Relaxed structures from a DFT study of C on Se's site in Sb2Se3 (Pnma)

They can include metastable forms and reference structures, such as a clean host or a free molecule. Learned potentials proposed many of the starting structures, and made any amorphous part.

A periodic cell (CSb24Se35, charge -2), relaxed in r2SCAN+rVV10 with forces of up to 0.13 eV/Å left:
60
Lattice="0 0 -11.609 0 -11.9659 0 -12.0115 0 0" pbc="T T T"
Sb -4.098 -4.846 -11.175
Sb -4.193 -8.995 -11.125
Se -10.586 -1.062 -11.065
Sb -4.27 -0.958 -11.137
Se -10.469 -9.022 -10.984
Se -10.441 -5.115 -11.022
Se -6.632 -5.005 -10.124
Se -6.656 -0.977 -10.073
Se -6.626 -8.959 -10.042
Sb -11.759 -11.041 -9.759
Sb -11.636 -3.071 -9.636
Sb -11.544 -7.028 -9.511
Se -3.512 -10.955 -9.288
Se -3.397 -6.957 -9.315
Se -3.531 -2.974 -9.294
Se -9.458 -3.092 -8.084
Se -9.594 -10.95 -8.042
Se -9.438 -7.074 -7.972
Sb -5.715 -10.913 -7.755
Sb -5.603 -6.945 -7.84
Sb -5.731 -2.978 -7.723
Se -0.771 -1.141 -7.518
Se -0.634 -8.958 -7.239
Se -0.618 -5.017 -7.231
Se -4.523 -8.933 -6.404
Sb -10.175 -5.071 -6.375
Se -4.48 -4.927 -6.408
Se -4.527 -0.981 -6.404
Sb -10.492 -0.827 -6.302
Sb -10.494 -9.426 -5.785
Sb -1.691 -11.002 -5.618
Sb -1.714 -7.026 -5.31
Se -7.603 -11.041 -5.161
Sb -1.722 -2.996 -5.238
Se -7.554 -6.997 -5.119
Se -7.582 -3.024 -5.132
C -11.617 -11.22 -4.983
Se -11.381 -7.057 -4.245
Se -11.324 -2.873 -4.192
Sb -6.397 -8.99 -3.759
Sb -6.343 -5.027 -3.799
Sb -6.379 -1.025 -3.847
Se -2.445 -9.124 -3.626
Se -2.502 -4.979 -3.513
Se -2.278 -0.913 -3.513
Sb -11.743 -0.31 -3.069
Se -8.576 -9.003 -2.232
Se -8.495 -4.98 -2.192
Se -8.5 -1.01 -2.209
Sb -0.399 -9.039 -1.862
Sb -0.398 -4.932 -1.794
Se -5.343 -7.019 -1.555
Se -5.363 -10.956 -1.435
Se -5.346 -2.973 -1.421
Se -1.544 -7.022 -0.634
Se -1.64 -10.811 -0.473
Sb -7.772 -10.968 -0.415
Sb -7.674 -6.959 -0.385
Se -1.671 -3.196 -0.407
Sb -7.723 -3.063 -0.322

A periodic cell (CSb24Se35), relaxed in r2SCAN+rVV10 with forces of up to 0.15 eV/Å left:
60
Lattice="0 0 -11.609 0 -11.9659 0 -12.0115 0 0" pbc="T T T"
Sb -4.251 -8.99 -11.166
Sb -4.218 -5.052 -11.167
Se -10.469 -8.939 -11.101
Sb -4.229 -1.029 -11.132
Se -10.466 -5.023 -10.958
Se -10.373 -0.998 -10.849
Se -6.624 -9.022 -10.107
Sb -11.919 -7.014 -10.051
Se -6.64 -4.989 -10.146
Se -6.628 -1.031 -10.12
Sb -11.495 -10.844 -9.542
Sb -11.517 -3.057 -9.397
Se -3.443 -11.004 -9.346
Se -3.517 -6.987 -9.346
Se -3.46 -3.009 -9.324
Se -9.565 -6.949 -8.115
Se -9.415 -10.88 -8.001
Se -9.384 -2.966 -7.979
Sb -5.659 -10.968 -7.813
Sb -5.737 -6.918 -7.781
Sb -5.659 -2.983 -7.803
Se -0.632 -8.913 -7.28
Se -0.612 -4.899 -7.284
Se -0.602 -0.9 -7.179
Se -4.539 -8.903 -6.491
Sb -10.143 -8.837 -6.412
Se -4.483 -4.972 -6.429
Se -4.5 -1.016 -6.41
Sb -10.166 -4.946 -6.345
Sb -1.982 -10.732 -5.781
Sb -1.716 -2.873 -5.442
Sb -1.72 -6.802 -5.292
Sb -10.861 -0.496 -5.264
Se -7.506 -11.007 -5.216
Se -7.528 -7.049 -5.184
Se -7.553 -3.066 -5.165
Se -11.376 -6.924 -4.297
Se -11.332 -2.925 -4.336
C -0.571 -11.45 -4.222
Sb -6.349 -1.053 -3.867
Sb -6.332 -9.048 -3.837
Sb -6.341 -5.026 -3.84
Se -2.59 -8.919 -3.657
Se -2.022 -0.719 -3.618
Se -2.483 -4.863 -3.515
Sb -0.303 -9.749 -2.716
Se -8.504 -9.003 -2.278
Se -8.516 -5.04 -2.257
Se -8.519 -1.006 -2.286
Sb -0.326 -5.007 -1.934
Se -5.329 -3.009 -1.55
Se -5.323 -10.994 -1.515
Se -5.317 -7.013 -1.466
Sb -0.073 -1.117 -1.467
Se -1.454 -11.009 -0.661
Se -1.529 -6.897 -0.664
Sb -7.712 -10.999 -0.486
Sb -7.685 -3.051 -0.47
Se -1.542 -2.994 -0.538
Sb -7.726 -7.019 -0.441

A periodic cell (CSb24Se35, charge -1, atomic moments summing to 0.5 μB), relaxed in r2SCAN+rVV10 with forces of up to 0.10 eV/Å left:
60
Lattice="0 0 -11.609 0 -11.9659 0 -12.0115 0 0" pbc="T T T"
Sb -4.275 -8.97 -11.166
Sb -4.265 -4.978 -11.184
Sb -4.271 -0.993 -11.164
Se -10.462 -5.017 -11.094
Se -10.469 -9.017 -10.953
Se -10.436 -0.992 -10.947
Se -6.651 -4.996 -10.156
Se -6.663 -8.985 -10.109
Se -6.663 -0.998 -10.114
Sb -11.631 -10.996 -9.546
Sb -11.535 -6.981 -9.546
Sb -11.508 -3.031 -9.547
Se -3.481 -6.976 -9.372
Se -3.482 -2.996 -9.37
Se -3.48 -10.969 -9.344
Se -9.412 -6.967 -8.051
Se -9.388 -3.041 -8.052
Se -9.52 -10.97 -7.94
Sb -5.655 -10.946 -7.808
Sb -5.659 -6.964 -7.782
Sb -5.664 -2.965 -7.779
Se -0.631 -8.87 -7.345
Se -0.6 -4.98 -7.258
Se -0.622 -1.098 -7.348
Se -4.456 -4.959 -6.455
Se -4.488 -8.941 -6.438
Sb -10.153 -5.003 -6.378
Se -4.489 -0.981 -6.436
Sb -10.457 -9.255 -5.936
Sb -10.46 -0.738 -5.912
Sb -1.669 -10.951 -5.467
Sb -1.714 -6.961 -5.331
Sb -1.723 -2.986 -5.337
Se -7.571 -11.014 -5.17
Se -7.542 -7.011 -5.183
Se -7.533 -3.05 -5.183
C -11.55 -10.973 -5.114
Se -11.4 -6.975 -4.2
Se -11.408 -2.967 -4.197
Sb -6.333 -5.031 -3.851
Sb -6.383 -9.011 -3.822
Sb -6.377 -1.041 -3.826
Se -2.429 -9.061 -3.605
Se -2.449 -0.891 -3.61
Se -2.541 -4.973 -3.532
Se -8.565 -8.988 -2.273
Se -8.517 -5.002 -2.279
Se -8.553 -1.017 -2.27
Sb -0.333 -4.957 -2.012
Sb -0.363 -0.925 -1.953
Sb -0.338 -8.989 -1.93
Se -5.372 -10.979 -1.51
Se -5.374 -7.006 -1.5
Se -5.371 -2.986 -1.499
Se -1.514 -7.02 -0.663
Se -1.52 -2.873 -0.666
Se -1.587 -10.923 -0.55
Sb -7.759 -10.998 -0.455
Sb -7.771 -6.992 -0.45
Sb -7.77 -3.035 -0.452

A periodic cell (CSb24Se35, charge -2), relaxed in r2SCAN+rVV10 with forces of up to 0.10 eV/Å left:
60
Lattice="0 0 -11.609 0 -11.9659 0 -12.0115 0 0" pbc="T T T"
Sb -4.236 -8.963 -11.181
Sb -4.252 -4.975 -11.189
Sb -4.234 -0.984 -11.176
Se -10.442 -5.023 -11.009
Se -10.407 -9.021 -10.93
Se -10.404 -1.006 -10.928
Se -6.643 -8.975 -10.127
Se -6.641 -4.987 -10.124
Se -6.643 -1 -10.129
Sb -11.601 -7.022 -9.657
Sb -11.61 -3.006 -9.676
Se -3.475 -10.964 -9.35
Se -3.473 -6.973 -9.364
Se -3.467 -2.987 -9.363
Sb -11.422 -10.989 -9.317
Se -9.468 -6.992 -8.062
Se -9.475 -2.996 -8.072
C -9.906 -10.984 -7.839
Sb -5.68 -10.938 -7.821
Sb -5.653 -6.944 -7.805
Sb -5.647 -2.965 -7.8
Se -0.634 -4.979 -7.293
Se -0.679 -1.041 -7.253
Se -0.665 -8.915 -7.247
Sb -10.116 -9.311 -6.538
Sb -10.136 -0.699 -6.54
Se -4.505 -8.95 -6.443
Se -4.462 -4.955 -6.449
Se -4.497 -0.955 -6.444
Sb -10.293 -4.991 -6.217
Sb -1.688 -10.947 -5.388
Sb -1.714 -6.972 -5.37
Sb -1.715 -2.95 -5.354
Se -7.563 -11.011 -5.187
Se -7.555 -7.004 -5.173
Se -7.545 -3.041 -5.173
Se -11.387 -10.956 -4.235
Se -11.402 -6.946 -4.248
Se -11.396 -3.002 -4.25
Sb -6.388 -9.001 -3.832
Sb -6.359 -5.02 -3.821
Sb -6.378 -1.043 -3.825
Se -2.55 -8.947 -3.572
Se -2.531 -0.998 -3.552
Se -2.57 -4.963 -3.527
Se -8.558 -8.987 -2.253
Se -8.537 -4.995 -2.257
Se -8.551 -1.005 -2.256
Sb -0.352 -4.963 -2.111
Sb -0.408 -8.972 -1.991
Sb -0.38 -0.944 -1.982
Se -5.363 -10.97 -1.496
Se -5.369 -6.991 -1.492
Se -5.372 -2.987 -1.497
Se -1.566 -10.938 -0.621
Se -1.525 -6.958 -0.606
Se -1.508 -2.938 -0.6
Sb -7.752 -10.988 -0.441
Sb -7.771 -7.013 -0.437
Sb -7.769 -2.999 -0.432

A periodic cell (CSb24Se35), relaxed in r2SCAN+rVV10:
60
Lattice="0 0 -11.609 0 -11.9659 0 -12.0115 0 0" pbc="T T T"
Sb -4.221 -8.944 -11.209
Sb -4.22 -4.954 -11.201
Sb -4.236 -0.96 -11.21
Se -10.441 -4.998 -10.989
Se -10.388 -0.978 -10.977
Se -10.324 -9.049 -10.785
Se -6.611 -8.941 -10.157
Se -6.606 -4.97 -10.153
Se -6.619 -0.986 -10.152
Sb -11.621 -2.996 -9.695
Sb -11.666 -11.028 -9.64
Sb -11.577 -6.989 -9.515
Se -3.441 -10.934 -9.399
Se -3.431 -6.95 -9.39
Se -3.406 -2.964 -9.4
Se -9.401 -3.066 -8.15
Se -9.451 -7.024 -8.008
Sb -5.602 -10.924 -7.844
Sb -5.605 -6.913 -7.831
Sb -5.57 -2.939 -7.816
C -10.758 -11.475 -7.636
Se -0.857 -8.936 -7.283
Se -0.554 -4.954 -7.292
Se -0.392 -0.706 -7.27
Se -4.4 -4.935 -6.466
Se -4.401 -0.921 -6.478
Sb -10.512 -9.611 -6.403
Se -4.493 -8.932 -6.44
Sb -9.924 -1.152 -6.422
Sb -10.198 -5.184 -6.221
Sb -1.677 -6.909 -5.454
Se -7.612 -11.008 -5.273
Sb -1.881 -10.896 -5.229
Se -7.535 -6.978 -5.216
Se -7.461 -3.024 -5.221
Sb -1.648 -2.957 -5.145
Se -11.462 -10.933 -4.254
Se -11.346 -6.988 -4.337
Se -11.294 -2.977 -4.155
Sb -6.434 -9.002 -3.882
Sb -6.369 -0.996 -3.88
Sb -6.315 -5.03 -3.838
Se -2.532 -8.848 -3.536
Se -2.471 -4.897 -3.52
Se -2.503 -0.987 -3.447
Se -8.575 -8.962 -2.271
Se -8.506 -4.969 -2.287
Se -8.518 -0.985 -2.287
Sb -0.352 -8.921 -1.986
Sb -0.222 -4.973 -2.027
Sb -0.267 -0.957 -1.919
Se -5.355 -6.975 -1.554
Se -5.33 -10.937 -1.533
Se -5.332 -2.962 -1.55
Se -1.563 -10.892 -0.7
Se -1.494 -6.914 -0.628
Se -1.424 -2.936 -0.594
Sb -7.712 -10.948 -0.487
Sb -7.723 -6.975 -0.466
Sb -7.71 -2.988 -0.481

A periodic cell (CSb24Se35, charge -1, atomic moments summing to 0.5 μB), relaxed in r2SCAN+rVV10 with forces of up to 0.14 eV/Å left:
60
Lattice="0 0 -11.609 0 -11.9659 0 -12.0115 0 0" pbc="T T T"
Sb -4.225 -8.958 -11.204
Sb -4.236 -4.97 -11.194
Sb -4.229 -0.98 -11.198
Se -10.433 -5.024 -10.987
Se -10.385 -9.052 -10.881
Se -10.381 -0.986 -10.892
Se -6.621 -8.97 -10.145
Se -6.625 -4.981 -10.141
Se -6.627 -1.005 -10.143
Sb -11.61 -3.021 -9.653
Sb -11.6 -7.015 -9.625
Sb -11.519 -11 -9.42
Se -3.444 -10.961 -9.376
Se -3.448 -6.971 -9.379
Se -3.448 -2.984 -9.378
Se -9.476 -2.998 -8.057
Se -9.469 -6.991 -8.046
Sb -5.616 -10.941 -7.838
Sb -5.627 -6.947 -7.818
Sb -5.625 -2.964 -7.811
C -10.182 -10.994 -7.734
Se -0.637 -4.976 -7.287
Se -0.692 -8.923 -7.245
Se -0.7 -1.036 -7.234
Se -4.447 -4.956 -6.457
Se -4.466 -0.956 -6.45
Sb -10.22 -9.236 -6.435
Se -4.473 -8.949 -6.448
Sb -10.221 -0.792 -6.441
Sb -10.289 -4.997 -6.212
Sb -1.748 -10.951 -5.358
Sb -1.731 -6.954 -5.347
Sb -1.726 -2.973 -5.333
Se -7.592 -11.012 -5.234
Se -7.548 -7.001 -5.192
Se -7.539 -3.036 -5.195
Se -11.381 -10.961 -4.315
Se -11.404 -6.953 -4.247
Se -11.395 -3.006 -4.245
Sb -6.404 -9.008 -3.864
Sb -6.353 -5.014 -3.843
Sb -6.398 -1.029 -3.848
Se -2.526 -8.95 -3.548
Se -2.558 -4.974 -3.5
Se -2.516 -0.987 -3.534
Se -8.557 -8.98 -2.263
Se -8.528 -4.992 -2.269
Se -8.555 -1.001 -2.266
Sb -0.324 -4.964 -2.097
Sb -0.372 -8.962 -1.977
Sb -0.355 -0.951 -1.966
Se -5.352 -10.968 -1.515
Se -5.355 -6.991 -1.519
Se -5.36 -2.979 -1.519
Se -1.543 -10.934 -0.62
Se -1.49 -6.97 -0.604
Se -1.481 -2.928 -0.601
Sb -7.736 -10.979 -0.464
Sb -7.742 -7 -0.455
Sb -7.746 -2.998 -0.454

A periodic cell (CSb24Se35, charge +2), relaxed in r2SCAN+rVV10 with forces of up to 0.12 eV/Å left:
60
Lattice="0 0 -11.609 0 -11.9659 0 -12.0115 0 0" pbc="T T T"
Sb -4.271 -8.948 -11.261
Sb -4.288 -4.953 -11.211
Sb -4.262 -0.949 -11.212
Se -10.429 -8.825 -11.001
Se -10.484 -4.947 -10.988
Se -10.571 -1.006 -10.934
Se -6.646 -8.952 -10.178
Se -6.662 -4.991 -10.16
Se -6.638 -0.996 -10.166
Sb -11.921 -3.047 -9.839
Sb -11.671 -6.985 -9.643
Se -3.425 -10.93 -9.441
Se -3.436 -6.958 -9.432
Se -3.457 -2.987 -9.427
Sb -10.996 -11.414 -8.889
Se -9.513 -6.829 -8.066
Se -9.768 -2.674 -8.085
Sb -5.574 -10.935 -7.889
Sb -5.57 -6.943 -7.849
Sb -5.609 -2.96 -7.819
Se -0.649 -0.99 -7.56
Se -0.608 -8.941 -7.264
Se -0.701 -4.881 -7.296
C -10.686 -1.09 -7.347
Se -4.423 -8.944 -6.489
Se -4.431 -4.931 -6.451
Se -4.413 -0.947 -6.5
Sb -10.329 -4.752 -6.28
Sb -10.254 -8.609 -6.16
Sb -1.765 -7.05 -5.444
Se -7.526 -10.99 -5.334
Sb -1.84 -10.852 -5.328
Se -7.523 -7.014 -5.257
Sb -1.865 -3.064 -5.326
Se -7.477 -3.029 -5.266
Sb -9.9 -0.87 -5.291
Se -11.295 -6.905 -4.434
Se -11.397 -10.898 -4.305
Se -11.417 -2.92 -4.328
Sb -6.357 -8.965 -3.885
Sb -6.343 -1.004 -3.901
Sb -6.376 -5.022 -3.808
Se -2.395 -8.937 -3.582
Se -2.433 -4.985 -3.566
Se -2.548 -0.952 -3.532
Se -8.539 -8.999 -2.332
Se -8.581 -4.979 -2.318
Se -8.515 -0.995 -2.289
Sb -0.4 -0.815 -2.008
Sb -0.251 -4.932 -1.879
Se -5.349 -10.959 -1.555
Sb -0.074 -8.893 -1.642
Se -5.381 -6.995 -1.62
Se -5.373 -2.999 -1.584
Se -1.538 -6.902 -0.658
Se -1.541 -2.938 -0.683
Se -1.469 -10.834 -0.561
Sb -7.721 -10.979 -0.496
Sb -7.779 -7.045 -0.516
Sb -7.736 -3.041 -0.487

A periodic cell (CSb24Se35, charge +1, atomic moments summing to 0.5 μB), relaxed in r2SCAN+rVV10 with forces of up to 0.28 eV/Å left:
60
Lattice="0 0 -11.609 0 -11.9659 0 -12.0115 0 0" pbc="T T T"
Sb -4.276 -8.955 -11.216
Sb -4.283 -4.952 -11.166
Sb -4.262 -0.931 -11.195
Se -10.394 -8.724 -11.057
Se -10.494 -4.888 -10.969
Se -10.462 -0.978 -10.904
Se -6.662 -8.967 -10.163
Se -6.672 -4.982 -10.151
Se -6.642 -1.005 -10.164
Sb -11.921 -2.966 -9.874
Sb -11.697 -6.929 -9.699
Se -3.471 -10.934 -9.411
Se -3.471 -6.966 -9.397
Se -3.466 -2.989 -9.397
Sb -10.317 -11.358 -8.825
Se -9.515 -6.808 -8.097
Se -9.839 -2.664 -8.024
Sb -5.654 -10.933 -7.877
Sb -5.631 -6.943 -7.811
Sb -5.63 -2.977 -7.801
Se -0.584 -9.018 -7.361
Se -0.76 -1.041 -7.413
Se -0.719 -4.923 -7.293
C -10.808 -1.052 -7.334
Se -4.465 -8.948 -6.488
Se -4.443 -0.946 -6.492
Se -4.442 -4.957 -6.448
Sb -10.295 -8.633 -6.258
Sb -10.337 -4.784 -6.275
Sb -1.803 -2.891 -5.64
Sb -1.767 -7.045 -5.409
Se -7.492 -10.996 -5.287
Sb -1.857 -10.851 -5.327
Sb -9.957 -0.876 -5.313
Se -7.512 -7.008 -5.229
Se -7.456 -3.054 -5.238
Se -11.297 -6.956 -4.432
Se -11.472 -2.907 -4.382
Se -11.415 -10.886 -4.294
Sb -6.322 -8.964 -3.891
Sb -6.324 -1.026 -3.871
Sb -6.324 -5.031 -3.784
Se -2.416 -8.95 -3.556
Se -2.436 -5.043 -3.645
Se -2.56 -0.928 -3.578
Se -8.526 -9.005 -2.328
Se -8.558 -4.989 -2.315
Se -8.516 -0.996 -2.305
Sb -0.388 -4.985 -1.987
Sb -0.443 -0.822 -2.041
Sb -0.095 -8.905 -1.613
Se -5.359 -6.99 -1.592
Se -5.354 -3.005 -1.572
Se -5.343 -10.971 -1.524
Se -1.555 -2.954 -0.7
Se -1.549 -6.938 -0.578
Sb -7.722 -10.989 -0.489
Se -1.458 -10.874 -0.534
Sb -7.777 -7.042 -0.543
Sb -7.727 -3.045 -0.495

A periodic cell (CSb24Se35, charge -2), relaxed in r2SCAN+rVV10 with forces of up to 0.13 eV/Å left:
60
Lattice="0 0 -11.609 0 -11.9659 0 -12.0115 0 0" pbc="T T T"
Sb -4.359 -4.971 -11.372
Sb -4.245 -9.042 -11.076
Sb -4.234 -0.91 -11.081
Se -10.505 -9.002 -10.951
Se -10.512 -5.028 -10.964
Se -10.505 -1.042 -10.951
Se -6.686 -8.956 -10.168
Se -6.689 -4.981 -10.203
Se -6.677 -1.026 -10.172
Sb -11.713 -11.006 -9.609
Sb -11.728 -7.01 -9.607
Sb -11.718 -3.035 -9.602
Se -3.481 -6.964 -9.405
Se -3.466 -3.008 -9.416
Se -3.54 -10.969 -9.343
Se -9.494 -10.98 -8.052
Se -9.541 -6.998 -8.069
Se -9.529 -3.009 -8.07
Sb -5.62 -6.94 -7.812
Sb -5.593 -2.96 -7.814
Se -0.622 -8.981 -7.277
Se -0.639 -4.99 -7.278
Se -0.608 -1.002 -7.276
Sb -6.06 -10.955 -6.95
Se -4.447 -8.855 -6.414
Se -4.462 -4.96 -6.446
Se -4.39 -1.06 -6.433
Sb -10.233 -8.977 -6.246
Sb -10.233 -5.019 -6.222
Sb -10.216 -1.043 -6.246
Sb -1.736 -2.979 -5.351
Sb -1.722 -10.954 -5.321
Se -7.611 -7.033 -5.275
Sb -1.759 -6.969 -5.346
Se -7.589 -2.963 -5.289
C -6.86 -10.98 -4.997
Se -11.343 -10.971 -4.284
Se -11.358 -6.979 -4.334
Se -11.344 -2.999 -4.326
Sb -6.416 -9.195 -3.936
Sb -6.518 -5.003 -3.888
Sb -6.412 -0.799 -3.945
Se -2.471 -8.972 -3.528
Se -2.492 -4.975 -3.544
Se -2.463 -0.984 -3.529
Se -8.585 -9.071 -2.319
Se -8.639 -4.99 -2.307
Se -8.581 -0.928 -2.318
Sb -0.272 -8.938 -1.971
Sb -0.309 -4.956 -1.952
Sb -0.267 -0.971 -1.984
Se -5.395 -6.952 -1.572
Se -5.383 -3.022 -1.577
Se -5.372 -10.977 -1.485
Se -1.534 -6.945 -0.65
Se -1.465 -10.932 -0.646
Se -1.521 -2.954 -0.649
Sb -7.753 -10.994 -0.457
Sb -7.742 -7.058 -0.494
Sb -7.741 -2.955 -0.497

A periodic cell (CSb24Se35), relaxed in r2SCAN+rVV10 with forces of up to 0.21 eV/Å left:
60
Lattice="0 0 -11.609 0 -11.9659 0 -12.0115 0 0" pbc="T T T"
Sb -4.333 -4.961 -11.363
Sb -4.309 -9.025 -11.175
Sb -4.299 -0.896 -11.195
Se -10.522 -5.047 -10.87
Se -10.491 -9.128 -10.772
Se -10.506 -0.962 -10.848
Se -6.71 -4.974 -10.26
Se -6.703 -8.946 -10.18
Se -6.709 -1.016 -10.227
Sb -0.143 -11.024 -10.039
Sb -11.731 -3.011 -9.566
Sb -11.732 -7.062 -9.518
Se -3.479 -6.942 -9.46
Se -3.484 -2.999 -9.48
Se -3.479 -10.964 -9.429
Se -9.519 -7.045 -7.982
Se -9.528 -2.971 -8.004
Sb -5.595 -6.927 -7.883
Sb -5.592 -2.967 -7.88
Sb -5.77 -10.936 -7.41
Se -0.628 -4.991 -7.245
Se -0.507 -0.948 -7.157
Se -0.508 -9.028 -7.148
Se -8.649 -10.967 -6.911
Se -4.461 -4.934 -6.481
Se -4.357 -1.049 -6.467
Se -4.387 -8.852 -6.441
Sb -10.206 -5.005 -6.321
Sb -10.222 -8.821 -5.891
Sb -10.223 -1.19 -5.921
C -7.169 -10.98 -5.541
Sb -1.697 -10.964 -5.366
Se -7.55 -7.056 -5.292
Sb -1.764 -6.966 -5.3
Sb -1.763 -2.972 -5.296
Se -7.554 -2.947 -5.284
Sb -6.555 -9.237 -4.206
Se -11.413 -6.885 -4.163
Se -11.411 -3.08 -4.157
Sb -6.548 -0.751 -4.22
Se -11.39 -10.974 -4.149
Sb -6.396 -4.999 -3.762
Se -2.477 -8.968 -3.5
Se -2.526 -4.977 -3.497
Se -2.484 -1.001 -3.501
Se -8.623 -9.063 -2.407
Se -8.611 -0.905 -2.414
Se -8.617 -4.994 -2.341
Sb -0.258 -8.871 -2.052
Sb -0.248 -1.082 -2.056
Sb -0.375 -4.973 -1.824
Se -5.42 -6.982 -1.659
Se -5.416 -2.986 -1.672
Se -5.372 -10.946 -1.534
Se -1.52 -10.944 -0.751
Sb -7.782 -10.98 -0.584
Sb -7.756 -7.042 -0.553
Se -1.544 -6.983 -0.56
Sb -7.756 -2.948 -0.556
Se -1.537 -2.942 -0.556

A periodic cell (CSb24Se35, charge +2), relaxed in r2SCAN+rVV10 with forces of up to 0.16 eV/Å left:
60
Lattice="0 0 -11.609 0 -11.9659 0 -12.0115 0 0" pbc="T T T"
Sb -4.304 -1.058 -11.262
Sb -4.283 -8.921 -11.228
Sb -4.309 -4.989 -11.198
Se -10.552 -5.016 -10.931
Se -10.473 -0.956 -10.917
Se -10.445 -9.113 -10.832
Sb -0.056 -11.011 -10.124
Se -6.622 -9.015 -10.086
Se -6.698 -5.005 -10.114
Se -6.646 -0.996 -10.127
Sb -11.764 -7.06 -9.615
Sb -11.771 -2.975 -9.646
Se -3.337 -10.986 -9.471
Se -3.483 -6.982 -9.363
Se -3.491 -2.986 -9.38
Se -9.546 -7.017 -8.073
Se -9.539 -2.96 -8.105
Sb -5.498 -10.953 -8.012
Sb -5.674 -6.987 -7.842
Sb -5.669 -2.973 -7.843
Se -0.664 -4.978 -7.356
Se -0.652 -9.006 -7.29
Se -0.641 -0.929 -7.293
Se -7.982 -10.956 -6.549
Se -4.549 -9.015 -6.438
Sb -10.221 -4.979 -6.443
Se -4.541 -4.969 -6.426
Se -4.559 -0.945 -6.421
Sb -10.385 -8.761 -6.056
Sb -10.373 -1.214 -6.089
Sb -1.771 -10.935 -5.43
Sb -1.811 -6.922 -5.445
Sb -1.825 -2.955 -5.426
Se -7.613 -7.092 -5.255
Se -7.633 -2.999 -5.218
C -7.281 -11.023 -4.871
Se -11.389 -6.928 -4.363
Se -11.397 -3.003 -4.353
Se -11.442 -10.963 -4.228
Sb -6.428 -0.898 -3.987
Sb -6.437 -9.184 -3.939
Sb -6.454 -5.051 -3.932
Se -2.527 -8.924 -3.588
Se -2.421 -4.961 -3.603
Se -2.519 -1.015 -3.576
Se -8.602 -9.045 -2.313
Se -8.601 -5.025 -2.269
Se -8.581 -0.977 -2.311
Sb -0.315 -8.895 -2.164
Sb -0.289 -1.029 -2.156
Sb -0.341 -4.966 -1.811
Se -5.377 -10.969 -1.553
Se -5.373 -6.977 -1.505
Se -5.377 -3.035 -1.511
Se -1.532 -10.931 -0.794
Se -1.555 -6.969 -0.634
Se -1.536 -2.949 -0.623
Sb -7.771 -11.016 -0.526
Sb -7.769 -7.015 -0.53
Sb -7.758 -3.043 -0.502

A periodic cell (CSb24Se35, charge +4), relaxed in r2SCAN+rVV10 with forces of up to 0.19 eV/Å left:
60
Lattice="0 0 -11.609 0 -11.9659 0 -12.0115 0 0" pbc="T T T"
Se -10.477 -8.814 -11.058
Se -10.456 -4.81 -11.059
Sb -4.287 -1.201 -11.127
Se -10.464 -0.819 -11.106
Sb -4.167 -9.008 -10.998
Sb -4.181 -5.072 -11.021
Se -6.74 -5.193 -10.306
Se -6.678 -9.104 -10.221
Se -6.748 -1.117 -10.183
Sb -11.608 -10.801 -9.68
Sb -11.605 -6.801 -9.659
Sb -11.618 -2.839 -9.634
Se -3.566 -11.087 -9.3
Se -3.601 -3.068 -9.3
Se -3.554 -7.107 -9.246
Sb -5.897 -10.959 -8.08
Se -9.493 -2.788 -8.056
Se -9.473 -10.781 -8.05
Se -9.505 -6.802 -8.041
Sb -5.922 -3.075 -7.674
Sb -5.861 -7.058 -7.643
Se -0.69 -8.767 -7.37
Se -0.654 -4.764 -7.366
Se -0.63 -0.803 -7.349
Se -4.725 -9.108 -6.488
Se -4.507 -5.059 -6.542
Se -4.667 -0.999 -6.547
Sb -10.356 -8.778 -6.255
Sb -10.305 -4.778 -6.254
Sb -10.29 -0.789 -6.25
Sb -1.797 -10.67 -5.479
Sb -1.787 -6.734 -5.405
Sb -1.725 -2.754 -5.441
Se -7.582 -7.1 -5.203
Se -7.482 -3.081 -5.122
Se -11.477 -10.769 -4.363
Se -11.427 -6.779 -4.351
Se -11.396 -2.797 -4.34
Sb -5.206 -1.99 -4.033
Sb -6.399 -5.156 -3.877
Sb -6.392 -8.935 -3.665
Se -2.603 -8.752 -3.642
Se -2.567 -4.774 -3.621
Se -2.556 -0.718 -3.615
C -6.415 -0.63 -2.749
Se -8.198 -0.946 -2.487
Se -8.686 -9.172 -2.371
Se -8.59 -5.122 -2.32
Sb -0.454 -8.76 -2.029
Sb -0.44 -4.77 -2.049
Sb -0.423 -0.761 -1.915
Se -5.562 -11.292 -1.736
Se -5.481 -7.29 -1.745
Se -5.306 -3.252 -1.413
Se -1.619 -10.729 -0.614
Sb -7.912 -7.191 -0.625
Se -1.589 -6.76 -0.643
Se -1.595 -2.763 -0.625
Sb -7.748 -3.338 -0.392
Sb -7.96 -11.106 -0.325
